Calculated properties

Compound, Symmetry, Method, Remark, Result, experiment
Nb₃Mo₃Ni₂, P4mm, DFT (r2SCAN), -, elastic constant C33 294.6 GPa; elastic constant C44 83.44 GPa; ν_H 0.346; polycrystalline longitudinal sound velocity 5.753 km s⁻¹; isotropic aggregate V_S 2.791 km s⁻¹; Debye temperature (elastic) 376.1 K, -
SiO2, C2/m, DFT (r2SCAN), -, density ρ 4.074 g cm⁻³; mean NN distance 1.769 Å; lattice parameter a 12.87 Å; lattice constant b 2.674 Å; length of lattice vector c 4.272 Å; lattice parameter β (conventional cell) 92.50 °, "SiO2 (amorphous, fused quartz): density = 2200 kg/m³ (298 K)"
SrIrNi, Imma, r2SCAN-L, -, electronic density of states near the Fermi level (within about 0.2 eV) 0.730 states/eV per atom, -
Rb2ZnGeSe4, I-42m, LAK, -, calculated energy band gap 2.45 eV, -
In2AlP3, C2/m, PET-OMAD-S (machine-learned potential), -, V/N 19.2 Å³/atom, -
Cu₂SnBi, P3m1, SevenNet-l3i5 (machine-learned potential), -, V/N 20.7 Å³/atom, -
TiSi₃C₄, Amm2, MACE-MPA-0 (machine-learned potential), -, V/N 11.2 Å³/atom, -
Cu₄ZrSnS₆, Cm, DFT-LDA, doubtful: the gap is so narrow that the bands may be crossed or inverted, calculated energy band gap 0.05 eV, -
NaCd2InS4, Amm2, DFT-LDA, doubtful: it includes the strain energy of another functional's geometry, ΔE relative to the I4̄2m configuration 75.60 meV atom⁻¹, -
Ba₃TaO₆, C2/m, TPSS, doubtful: it includes the strain energy of another functional's geometry, formation energy per atom -2.72 eV atom⁻¹, -
Ag₅Pt₄Ni, Pmmm, EAM (force field), -, bulk modulus K 183 GPa, -
NaZnF₃, R3c, BLYP+U, -, V/N 12.1 Å³/atom, "NaZnF3 (Pnma): volume = 11.72 Å³/atom (293 K, diffraction)"